Simulation summary

Crystal & Space group & Theory & Result & lab value \\
\hline
Cd$_3$PI$_3$ & No. 36 & PBE & formation energy -0.45 eV per atom & - \\
Cs$_2$KTiF$_6$ & No. 139 & r2SCAN & mean atomic volume 18.8 Å³ per atom & Cs2KTiF6 (Fm-3m): volume = 18.93 Å³/atom (diffraction) \\
RuClF$_4$ & No. 12 & r2SCAN+rVV10 & net magnetization 0.00 μB per atom & - \\
HgCd$_3$ & No. 166 & r2SCAN & mean atomic volume 22.7 Å³ per atom & - \\